We ran r²SCAN on EuSn(BO3)2 (space group R-3) (remark: the magnetic order is undecided) and found that its maximum local moment m_max is 6.75 Bohr magnetons, its net magnetization is 0.68 T and its min(E_non-FM) − EFM is -1 meV per magnetic atom.
When the neutral O vacancy in SrAl2O4 (space group P2_1) is calculated with r²SCAN, the vacancy-induced change in total magnetic moment is 0.00 Bohr magnetons.
When IrGa (space group C2/m) is calculated with r²SCAN, the formation enthalpy is -0.44 eV/atom. As measured, IrGa (Pm-3m) has a formation enthalpy of -86.6 kJ/mol (298 K, direct synthesis calorimetry).
When AgAuAl2O4 (space group R-3m) is calculated with HSE06, the computed Eg^dir is 2.68 eV and the computed band gap including spin-orbit coupling is 1.37 eV.
We ran r²SCAN+rVV10 on IrS2 (001) (space group Pnma) and found that its WF is 6.00 eV.
We ran r²SCAN on the (0001) surface of ZrPbB (space group R-3m) (remark: on (0001), next to Pb) and found that its DFT-r2SCAN reaction barrier for H2 dissociation starting from the free molecule and clean surface is 1.45 eV, its transition-state (TS) energy for H2 splitting at the r2SCAN level is 1.45 eV and its adsorption energy ΔE_ads of H2 dissociated into neighboring fragments, calculated with r2SCAN is 1.02 eV.
When Mn2FeGa2Al (space group P4/nmm) is calculated with r²SCAN, the computed E_gap is 0.00 eV.
We ran r²SCAN+U on Al2VO4 (space group P4_122) and found that its elastic shear modulus is 112 GPa and its modulus of elasticity is 287 GPa.
When rock-salt KF is calculated with r²SCAN, quasi-harmonic to first order, the mean linear thermal expansion coefficient at 300 K from r2SCAN is 31.0 ppm/°C, the mode-averaged Grüneisen parameter at 300 K calculated with the r²SCAN functional is 1.52 and the (∂P/∂T)_V at 300 K (r2SCAN) is 3.12 MPa/K. Measurements on it find a linear thermal expansion coefficient of 31.2 10⁻⁶/K (rocksalt, 293 K) and a Grüneisen parameter of 1.45 (298 K, thermal expansion).
When ThSi (001) (space group Cmcm) is calculated with r²SCAN, the specific surface energy is 1.17 J m-2.
When NaLi5O3 (space group P4/nmm) is calculated with r²SCAN, the computed Eg^dir is 5.00 eV.
We ran r²SCAN on Sc2ZrW2ReOs2 (10-1-1) (space group R-3m) and found that its specific surface energy is 2.76 J m-2.
We ran r²SCAN+rVV10 on Mg4As2O (space group I4/mmm) and found that its formation enthalpy is -1.35 eV/atom.
We ran r²SCAN on NiZnP (space group P4/nmm) and found that its volumetric mass density is 6.60 g cm⁻³, its energy relative to the most stable decomposition products is 41 meV atom⁻¹, its cohesive energy Ec is 3.51 eV/atom and its N(EF) is 0.39 per eV per atom.
We ran r²SCAN+rVV10 on CsTa16Si4Te16 (space group P422) and found that its formation enthalpy is -0.61 eV/atom.
When Ag16Cd7Mn2Sn7Te24S6I2 (space group Cm) is calculated with r²SCAN+rVV10, the formation enthalpy is -0.27 eV/atom.